Simulation summary

compound	space group	case	theory	result	experiment
In4Ga2Sb3As3	P-4m2	+3% uniaxial strain along [110]	DFT (PBE)	mean transverse strain ε_trans -0.963 %	-
B3 Ga1 N2 P2	#8	-	GFN1-xTB (tight binding)	average DOS within approximately ±0.4 eV of the Fermi level 0.118 states/eV per atom	-
Al3 Ga3 La2 Pd4	#191	-	DFT (PBE)	atomic volume 19.0 Å³/atom	-
Si2 Ti1 W1	#26	(001) plane strained biaxially by +2%	DFT (PBEsol)	atomic volume 14.5 Å³/atom	-
Sn3 Th5	#193	-	PET-OMat-S (machine-learned potential)	lowest optical phonon frequency at Γ (imaginary shown as negative) 37.16 cm⁻¹	-
Hg5 S2 Se2 Te1	#119	same cell size and shape as Cd5S2Se2Te	HSE03	calculated band gap Eg 0.00 eV	-
ZrSi4GeN8	I-4	-0.8% biaxial strain in the (001) plane	DFT (r2SCAN)	strain perpendicular to the (001) plane 1.341 %	-
Al1 Lu1 O8 Ta2	#3	-	DFT (PBE)	CBM effective mass 2.65 mₑ	-
Al2 Ga1 N3	#156	-	DFT-LDA	calculated smallest direct gap 3.115 eV	Al2 Ga1 N3 (alloy, P63mc): band gap 4.87 eV (film, optical transmittance and reflectance)
dibismuth triselenide	#62	(010)-plane biaxial strain: -4.5%, cell clamped out of plane	PET-OMat-S+D3(BJ) (machine-learned potential)	elastic strain energy 38.59 meV atom⁻¹; half-trace of the in-plane stress tensor (compression negative) -5.705 GPa	-
Al2 N1 P1	#187	-	rev-vdW-DF2	formation energy per atom -0.06 eV per atom	-
B2 Co2 Fe1 Ni1	#8	(010) plane strained biaxially by -2%	DFT (PBEsol)	average DOS within approximately ±0.2 eV of the Fermi level 0.972 states/eV per atom; spin polarisation near the Fermi level -43.62 %; maximum atom-resolved spin moment 1.755 μ_B; elastic strain energy 9.273 meV atom⁻¹; half-trace of the in-plane stress tensor (compression negative) -9.231 GPa	-